DFT results

formula; space group; system; method; remark; result; experiment
SnO₂; Pbca; neutral vacancy on the O sublattice (V_O) (site 2 of 2), 48-atom cell; PBEsol; -; "calculated maximum gap around the Fermi energy 0.505 eV; calculated HOMO-LUMO gap 0.505 eV"; SnO2 (P42/mnm): band gap = 3.5 eV (n-type electrode)
4H-SiC; P6₃mc; Si-site Sb (Sb_Si) (site 2 of 2), 1 in 16; GFN1-xTB (tight binding); -; "calculated maximum gap around the Fermi energy 1.585 eV; calculated HOMO-LUMO gap 0.000 eV"; undoped SiC (4H, P63mc): band gap = 3.3 eV
LiOH; P4/nmm; Li-site Pd (Pd_Li), under -1% of biaxial strain in the (001) plane, 1 in 8; HSE06; doubtful; calculated maximum gap around the Fermi energy 2.575 eV; -
ordered Ge₁.₅Si₁.₅N₄; Imm2; -; LDA; -; "calculated maximum gap around the Fermi energy 2.055 eV; calculated HOMO-LUMO gap 2.055 eV"; -
CuGaSSe; Cc; I substituting for S, under +0.75% of biaxial strain in the (001) plane ({001} on the underlying tetragonal axes), 1 in 8; r²SCAN+D3(BJ)-ATM; -; "calculated maximum gap around the Fermi energy 0.702 eV; calculated HOMO-LUMO gap 0.000 eV"; undoped CuGaSSe (I-42d): band gap = 2.08 eV (experimental value quoted from Samanta)
ordered InSe₀.₇₅S₀.₂₅; P3m1; neutral vacancy on the S sublattice (V_S), 32-atom cell; PBE+D4; -; "calculated maximum gap around the Fermi energy 0.448 eV; calculated HOMO-LUMO gap 0.448 eV"; -
ordered W₀.₂₅Mo₀.₇₅Te₂; Pmm2; neutral vacancy on the Te sublattice (V_Te) (site 2 of 4), 24-atom cell; HSE06@PBE; -; "calculated maximum gap around the Fermi energy 0.618 eV; calculated HOMO-LUMO gap 0.618 eV"; -
ZnCd₃S₂Se₂; P1; -; r2SCAN; -; "calculated maximum gap around the Fermi energy 1.219 eV; calculated HOMO-LUMO gap 1.219 eV"; -
AsSbSTe₂; -; two-dimensional crystal, under +1.5% of biaxial strain in its plane; HSE06@PBE; -; "calculated maximum gap around the Fermi energy 1.384 eV; calculated HOMO-LUMO gap 1.384 eV"; -
SnSSe; P3m1; -; HSE06; -; "calculated maximum gap around the Fermi energy 1.115 eV; calculated HOMO-LUMO gap 1.115 eV"; SnSSe (alloy, P-3m1): band gap = 1.59 eV (nanostructure, diffuse reflectance)
MgSiO3; C2/m; Ag substituting for Mg, 1 in 6; HSEsol; -; "calculated maximum gap around the Fermi energy 2.647 eV; calculated HOMO-LUMO gap 1.438 eV; net spin magnetisation per cell 0.997 μB; largest local spin magnetic moment μ_spin 0.453 μB"; undoped MgSiO3 (enstatite, Pbca): band gap = 8.8 eV (300 K, normal-incidence specular reflectance)
Al₂GaInSe₆; R3; -; PBEsol; -; "calculated maximum gap around the Fermi energy 0.205 eV; calculated HOMO-LUMO gap 0.205 eV"; -
ordered Sc₀.₅Al₀.₅N; R3̄m; -; PBEsol; -; "calculated maximum gap around the Fermi energy 0.397 eV; calculated HOMO-LUMO gap 0.397 eV"; -
Sn₂ZnCdO₆; R3; neutral Sn-on-Cd antisite (Sn_Cd), 40-atom cell; PBE+D3(BJ); -; "calculated maximum gap around the Fermi energy 0.945 eV; calculated HOMO-LUMO gap 0.617 eV"; -
ordered GaAs₀.₅P₀.₅; P3m1; neutral P-on-As antisite (P_As) (site 1 of 3), 36-atom cell; PBEsol; -; "calculated maximum gap around the Fermi energy 0.933 eV; calculated HOMO-LUMO gap 0.933 eV"; undoped GaAs0.5P0.5 (alloy, F-43m): band gap = 2.05 eV
ordered Ge₀.₃Si₀.₇; Cm; Ge-site Sb (Sb_Ge) (site 2 of 2), 1 in 9; PBEsol; -; "calculated maximum gap around the Fermi energy 0.433 eV; calculated HOMO-LUMO gap 0.000 eV"; Ge0.3Si0.7 (alloy, amorphous): optical gap = 1.55 eV (film, hydrogenated (a-Si1-xGex:H), glow discharge)